Calculated properties

InB3P4 (R3m, No. 160) (pressure: 3 GPa) was studied in BLYP, where its density of states within about 0.2 eV of the Fermi energy equals 0.224 states/eV per atom. gamma-MgH2 (Pbcn, No. 60) (under biaxial strain of -1% in the (001) plane) was studied in HSE06, where its calculated energy gap equals 4.67 eV. Within LAK, HfZrSe4 (hafnium zirconium selenide) (Pc, No. 7) (remark: doubtful: it includes the strain energy of another functional's geometry) is found to have an E_form of -1.29 eV atom⁻¹. Within PBEsol, PtMg2 (Fm-3m) is found to have a B0 of 74 GPa. zinc blende ZnS (F-43m, No. 216) ([111] axis strained uniaxially by +1%) was studied in PBEsol, where its V/N equals 19.3 Å³ per atom. In experiments on unstrained ZnS (F-43m), the volume is 19.09 Å³/atom (diffraction). Ga4AsSb3 (P3m1, No. 156) was studied in PBEsol, where its calculated energy gap equals 0.00 eV. Experimentally, GaAs0.25Sb0.75 (alloy, F-43m) has a band gap of 0.68 eV (polycrystal, 300 K, optical). ZrMo3Te8 (Pm) (at 0.5 GPa) was studied in rVV10, where its density of states within about 0.4 eV of the Fermi energy equals 0.518 states/eV per atom. RuNiGeSi (Pm) (-3% biaxial strain in the (001) plane) was studied in PBEsol, where its calculated energy gap equals 0.00 eV. Within PBEsol, KCu2TaSe4 (potassium copper tantalum selenide) (Ama2, No. 40) (under biaxial strain of -1% in the (010) plane) is found to have an E(ε) − E(0) of 1.502 meV atom⁻¹. Within PBE, YLuSe2F2 (R-3m) (+1.6% biaxial strain in the (0001) plane, other dimensions held) (remark: without LO-TO splitting) is found to have a top zone-centre optical mode of 404 cm^-1. Within r2SCAN, SnGe (P63/mmc) (remark: doubtful: it includes the strain energy of another functional's geometry) is found to have an E_form of 0.31 eV atom⁻¹. intermetallic RhPtAl2 (P4/mmm, No. 123) was studied in PBEsol, where its crystal density equals 10.64 g/cm3, its avg. NN distance rNN equals 2.606 Å, its cell parameter a equals 3.091 Å, its c-axis length equals 5.750 Å and its ⟨d⟩ from the Rh site to its 8 NNs equals 2.596 Å. Within r2SCAN, InGaAl2O6 (R3) (R3 order with 62% unlike pairs) is found to have a V/N of 9.7 Å³ per atom. Al4P2AsSb (Pmm2, No. 25) ([010] axis strained uniaxially by +2%) was studied in PBEsol, where its E(ε) − E(0) equals 2.878 meV atom⁻¹ and its σ_uniaxial (tensile > 0) equals 2.015 GPa. Within PBEsol, trigonal Te (under uniaxial strain of +2.4% in the [1-100] direction, other dimensions fixed) (remark: without LO-TO splitting) is found to have a top zone-centre optical mode of 127 cm^-1. In the lab, unstrained Te (trigonal, P3121) shows a highest zone-centre phonon of 140 cm⁻¹ (300 K, Raman scattering). Within PET-OMat-S (machine-learned potential), rutile SnO2 (P42/mnm) is found to have a V/N of 12.6 Å³ per atom. Experimentally, it has a volume of 11.91 Å³/atom (diffraction). Within r2SCAN, Zr2CN (Pmmn) is found to have a crystal density of 6.888 g/cm3, an avg. NN distance rNN of 2.307 Å, a cell parameter a of 3.264 Å, a b-axis length of 5.447 Å and a c-axis length of 11.31 Å. NiSnSe (nickel tin selenide) (P2_13, No. 198) (under biaxial strain of -2% in the (111) plane) was studied in PBE, where its cell parameter a equals 6.066 Å, its crystal density equals 7.637 g/cm3, its avg. NN distance rNN equals 2.468 Å, its minimum first-shell distance around Ni equals 2.398 Å, its largest Ni–ligand distance in the first coordination shell equals 2.613 Å and its (111) out-of-plane strain equals 1.788 %. Within PBE+D3(BJ), ZrSnSSe3 (P3m1, No. 156) (+2% (0001) biaxial strain, out-of-plane dimension fixed) is found to have a calculated smallest valence-to-conduction band gap at the same k-point of 1.001 eV. tau-MnAl was studied in LDA, where its density of states within about 0.2 eV of the Fermi energy equals 0.527 states/eV per atom, its average vF equals 4.843 10⁵ m/s, its degree of spin polarisation around EF equals -40.38 %, its VRH shear modulus G equals 93.80 GPa, its modulus of elasticity (Hill average) equals 234.1 GPa and its c11 equals 332.4 GPa. SnSiC2 (P3m1, No. 156) (ordered, space group P3m1, 38% unlike pairs) was studied in MS2 (remark: doubtful: it includes the strain energy of another functional's geometry), where its E_form equals 0.42 eV atom⁻¹. Within PBEsol, NiFe (Pmmm) is found to have a crystal density of 8.835 g/cm3 and an avg. NN distance rNN of 2.469 Å. Measurements on NiFe (tetrataenite, P4/mmm) find a density of 8.275 g/cm³ (calculated from cell). HfTi3O8 (hafnium titanium oxide) (C2/m, No. 12) (under biaxial strain of -2% in the (100) plane) was studied in GFN1-xTB (tight binding) (remark: doubtful: the result may have an error that comes from the set-up or the analysis), where its effective mass of electrons equals 1.41 m0. Within PBEsol, Mg2Zn3O5 (magnesium zinc oxide) (Imm2, No. 44) ([100] axis strained uniaxially by +1%) is found to have an effective mass of electrons of 0.24 m0.